DFT results

Calculations on tetragonal AlGeKO4 (space group I-4) (in the KAlSiO4 lattice) with r2SCAN+D3(BJ)-ATM yield a static relative permittivity of 5.2.
With r²SCAN, we obtain for tetragonal ordered In0.25Ga0.5Al0.25P (space group P-42m) a static relative permittivity of 11.3.
With r²SCAN, we obtain for triclinic Br3CdCl3KSb (space group P1) a static relative permittivity of 12.2.
Calculations on tetragonal CsIN3Rb (space group P42_12) with r2SCAN+D3(BJ) yield a static relative permittivity of 5.9.
With SG4, we obtain for monoclinic BrCl3Li2Zn (space group Cm) a static relative permittivity of 5.1.
With r²SCAN, we obtain for scheelite lutetium orthoniobate (+1% biaxial (001) strain at constant perpendicular cell length) a static relative permittivity of 19.8. Measurements on unstrained LuNbO4 (C2/c) find a static permittivity of 17.4 (ceramic, microwave frequency (GHz)).
Calculations on monoclinic Be2Se3Zn (space group Cc) ((001) in-plane biaxial strain of +1.2%) with r²SCAN yield a static relative permittivity of 8.4.
Calculations on orthorhombic Au2Cs3I (space group Immm) with GGA-PBEsol yield a static relative permittivity of 6.8.
Calculations on AlInO2 (space group I4mm) (-2% uniaxial strain along [110]) with r2SCAN+D4 yield a static relative permittivity of 9.0.
With GGA-PBEsol, we obtain for tetragonal ClLi2NaSe (space group I4mm) a static relative permittivity of 7.4.
Calculations on TiSn3C4 (space group P3m1) with GGA-PBEsol yield a static relative permittivity of 16.5.
Calculations on orthorhombic Al2BaSe2Te2 (space group Cccm) (under uniaxial strain of +2% in the [100] direction) with GGA-PBEsol yield a static relative permittivity of 10.3.
Calculations on tetragonal ClFRb (space group I4/mmm) (in the CsClF lattice) with GGA-PBEsol yield a static relative permittivity of 14.6.
With r²SCAN, we obtain for tetragonal ordered Ba0.5Sr0.5MoO4 (space group I-4m2) a static relative permittivity of 7.3. Experiment gives Ba0.5Sr0.5MoO4 (alloy, I41/a) a static permittivity of 10.58 (95% dense, 295 K, dielectric measurement at 5 MHz).
Calculations on rhombohedral SrHfO3 (strontium hafnium oxide) (space group R-3) ((0001) in-plane biaxial strain of -1%) with r²SCAN yield a static relative permittivity of 12.1. Experiment gives unstrained SrHfO3 (Pnma) a static permittivity of 31 (ceramic, at 1 MHz).
Calculations on rhombohedral IKO6Sr2 (space group R-3) ((11-20) in-plane biaxial strain of +0.75%) with r²SCAN yield a static relative permittivity of 10.1.
Calculations on NaAsCO (space group R-3) with r²SCAN yield a static relative permittivity of 6.1.
With r²SCAN, we obtain for Ba2SrMgZn2Se6 (space group C2/m) a static relative permittivity of 12.1.
Calculations on orthorhombic HfGeO4 (hafnium germanate) (space group P2_12_12) with GGA-PBEsol yield a static relative permittivity of 20.5.
With GGA-PBEsol, we obtain for K3RbZnAs2 (space group R3m) (remark: doubtful) a static relative permittivity of 8.8.
With GGA-PBEsol, we obtain for trigonal O6SbTeTl (space group P312) ((0001) in-plane biaxial strain of +1%) a static relative permittivity of 11.3.
Calculations on rhombohedral Cs2K2P2Zn (space group R-3m) ((11-20) in-plane biaxial strain of -0.75%) with r²SCAN yield a static relative permittivity of 8.8.
With GGA-PBEsol, we obtain for trigonal CdCl6CsTl (space group P312) (+1.5% biaxial (0001) strain at constant perpendicular cell length) a static relative permittivity of 7.5.
With GGA-PBEsol, we obtain for low-pressure magnesium boronitride (remark: doubtful) a static relative permittivity of 9.2.